DFT results

According to PBE+D4, a (110)-oriented surface of chalcopyrite-type CuPN2 (6.2 Å thick film) has a calculated smallest direct gap of 1.657 eV.

At the LDA level, a (010)-oriented surface of α-vanadium(V) oxide [Pmmn, #59] (17.5 Å thick film) shows a calculated smallest direct gap of 1.086 eV. As measured, bulk V2O5 (Pmmn) has a smallest direct gap of 2.3 eV (powder, diffuse reflectance).

According to HSE06@PBE, a (100)-oriented surface of ferroelectric orthorhombic zirconium dioxide (5.3 Å thick film) has a calculated smallest direct gap of 5.623 eV. Measurements on bulk ZrO2 (monoclinic, P21/c) find a smallest direct gap of 5.3 eV (electron energy loss spectroscopy).

At the HSE06@PBE level, a sheet of InGaS2 [P3m1] (2 layers) shows a calculated smallest direct gap of 2.337 eV.